Computed values

Q: What does rev-vdW-DF2 give for the HfTa2C3(001) surface in I4/mmm (13.5 Å thick layer)?
A: The electron work function is 3.88 eV.

Task: estimate the DFT-PBE result for the neutral point defect V_Bi (site 3 of 3) in PtBi2 in P31m (27-site supercell).
Answer: near-Fermi-level density of states (DOS, window half-width ≈ 0.4 eV) 0.465 states/eV per atom

Task: estimate the r²SCAN+D3(BJ) result for Sb2Ge3O9 in P6_3/m.
Answer: mean atomic volume 14.8 Å^3/atom
In the lab, it shows a volume of 14.83 Å³/atom (diffraction).

Task: estimate the DFT-r2SCAN result for the point defect Ge_In (next to 2 As and 2 Sb) in In2Ga3AsSb4 in Cm (Ge doping level: 16.7%).
Answer: calculated energy gap between occupied and unoccupied states 0.000 eV

Task: estimate the SCAN result for TiPt7Si8 in Pm.
Answer: near-Fermi-level density of states (DOS, window half-width ≈ 0.4 eV) 0.347 states/eV per atom

Q: What does optB86b-vdW give for the point defect Si_Al in TiTaAlC in P-3m1 (site fraction 1/8) (remark: doubtful: it includes the strain energy of another functional's geometry)?
A: The substitutional energy is -0.17 eV.

Q: What does DFT-PBEsol give for the neutral point defect V_Zn in MgZnGe2O6 in R3 (vs. pure elements, 40 atoms/cell)?
A: The formation energy is 6.04 eV.

Task: estimate the DFT-PBE result for L12 AlCu3 in Pm-3m.
Answer: mean atomic volume 12.6 Å^3/atom